We ran rVV10 on SnFe2I6 (C2/m) and found that its largest local magnetic moment (spin contribution) is 3.440 μ_B.
When VRuTaO6 (P4_2nm) is calculated with PBEsol, the largest local magnetic moment (spin contribution) is 0.157 μ_B.
In the lab, MgV2O4 (Fd-3m) shows an ordered moment of 0.47 μB (for V, the component along c, at a low temperature, by neutron diffraction, on a single crystal). We ran HSE06 on spinel MgV2O4 (Fd-3m) (uniaxial [001] strain of -0.8%) (remark: not the ground state) and found that its largest local magnetic moment (spin contribution) is 1.869 μ_B.
We ran HISS on MgHg2MnTe4 (P-4m2) (remark: not the ground state) and found that its largest local magnetic moment (spin contribution) is 4.706 μ_B.
When CoC2N2S2 (C2/m) is measured, the ordered moment is 3.018 μB (for Co, 1.5 K, powder neutron diffraction). When CoC2N2S2 (C2/m) is calculated with SCAN+rVV10, the largest local magnetic moment (spin contribution) is 2.546 μ_B.
When TiBrCl2 (P1) is calculated with r²SCAN+D3(BJ)-ATM, the largest local magnetic moment (spin contribution) is 0.854 μ_B.
When NdHI2 (P6_3/mmc) ([11-20]–[0001] shear strain: +1.5%) is calculated with r²SCANh, the largest local magnetic moment (spin contribution) is 2.717 μ_B.
We ran r²SCAN on Cu2SnGeO6 (Pmm2) (remark: not the ground state) and found that its largest local magnetic moment (spin contribution) is 0.703 μ_B.